Calculated properties

RbNbS3 in Amm2
functional: DFT (PBEsol)
ρ: 3.866 g/cm³
nearest-neighbor distance averaged over all atoms: 2.496 Å
cell length a: 4.668 Å
unit cell dimension b: 6.963 Å
lattice parameter c: 7.256 Å
mean first-shell distance at the S site: 2.332 Å

Re6SnGeC2 in P4/mmm
functional: DFT (PBEsol)
formation energy: 0.51 eV atom⁻¹

Ge2Ga2Se5 in P-3m1
functional: DFT (LDA)
formation energy: -0.34 eV atom⁻¹

InTe in C2/m
functional: HSE06@PBE
remark: doubtful: the step to a band edge, which was taken from another method's bands, may not hold here
theoretical Eg^dir: 0.613 eV
measured: InTe (I4/mcm): band gap 0.22 eV (polycrystal, optical absorption)